Calculated properties

formula & symmetry & system & method & result & observed \\
\hline
diamond cubic Si (111) surface & - & 15.8 Å slab, dangling bonds saturated with H & HSEsol & computed band gap 1.5 eV & bulk Si (diamond structure, Fd-3m): band gap = 1.1 eV (0 K) \\
Pd & Fm-3m & neutral Pd vacancy, 27-atom cell, from the pure elements & GGA-PBEsol & formation energy 1.5 eV & Pd (Fm-3m): vacancy formation energy = 1.85 eV (by positron annihilation) \\
orthorhombic ZrPtGe$_2$ & #31 & - & GGA-PBEsol & volume 17 Å³/atom & - \\
orthorhombic In$_6$P$_5$As & #21 & Mg dopant on an In site (next to 1 As and 3 P), 1/12 substitution & r²SCAN & lattice constant a 5.915 Å; lattice constant b 17.84 Å; lattice constant c 5.926 Å; mean distance from the doped site to its 4 nearest neighbours 2.543 Å; change in volume per atom -0.540 % & - \\
orthorhombic Ag$_2$SO$_4$ & - & - & GGA-PBEsol & computed band gap 1.1 eV & band gap = 3.86 eV (orthorhombic, powder, 300 K, UV-vis-NIR diffuse reflectance) \\
monoclinic InGaS$_3$ (010) surface & #8 & t$_{film}$ = 7.7 Å & GGA-PBEsol & ionization potential 6.3 eV & - \\
Sc2Ge2S5 & P-3m1 & sheet, 2 layers & LDA & computed band gap 0.9 eV & - \\
monoclinic SnSi$_4$GeC$_6$ & #8 & - & r²SCAN & mean distance from Si to its 4 nearest neighbours 1.919 Å; mean distance from Ge to its 4 nearest neighbours 1.966 Å & - \\